DFT results

Within r²SCAN, Mo3Si5C8 (P3m1) (+0.75% biaxial strain in the (0001) plane) is found to have a volume per atom of 11.4 Å³/atom.
As measured, CdIn2S4 (Fd-3m) has a hole mass of 0.3 m_e. Within GGA-PBEsol, CdIn2S4 (cadmium thioindate) (No. 227) is found to have a mh* (harmonic average over directions) of 0.929 m_e.
Within GGA-PBEsol, Sn3Ge2Pb (No. 44) is found to have a density of states within about 0.2 eV of the Fermi energy of 0.121 states/eV per atom.
Within GGA-PBEsol, Al4P3Sb (Cm) is found to have a calculated minimum direct band gap of 0.634 eV.
ordered AlP0.75As0.25 (No. 38) was studied in GGA-PBE, where its calculated minimum direct band gap equals 1.468 eV.
Au3Cu (Pm-3m) was studied in optB88-vdW, where its Poisson's ratio (Voigt–Reuss–Hill average) equals 0.414, its polycrystalline P-wave velocity equals 3.291 km/s, its polycrystalline shear wave velocity equals 1.260 km/s and its Debye temperature (elastic) equals 166.9 K.
Within GGA-PBEsol, CuZr (Cm) (-2.4% biaxial strain in the (100) plane) is found to have a density of states within about 0.2 eV of the Fermi energy of 0.962 states/eV per atom, an energy difference ΔE with respect to the unstrained lattice of 6.400 meV/atom and a mean in-plane normal stress in the tension-positive convention of -2.694 GPa.
Within GGA-PBEsol, GePb3 (P-4m2) is found to have a density of states within about 0.2 eV of the Fermi energy of 0.257 states/eV per atom.
As measured, CaB6 (Pm-3m) has a highest zone-centre phonon of 1291 cm⁻¹ (13 K, Raman scattering). CaB6 (calcium boride) (No. 221) was studied in r²SCAN (remark: doubtful: differences from other cells or methods may come from unequal k-meshes, smearings or other settings; without LO-TO splitting), where its ω_max(Γ) equals 1274 cm-1.
Experiment gives unstrained InAs (F-43m) a volume of 27.79 Å³/atom (diffraction). Within r2SCAN+D3(BJ), wurtzite indium(III) arsenide (No. 186) (+2.4% biaxial strain in the (11-20) plane) is found to have a volume per atom of 28.8 Å³/atom.
TiNb2MoC2 (Cm) was studied in MACE-MPA-0 (machine-learned potential), where its volume per atom equals 13.3 Å³/atom.
Re2O4Cl5 (No. 1) (+0.75% biaxial strain in the (001) plane) was studied in r2SCAN+rVV10, where its calculated bandgap equals 1.14 eV.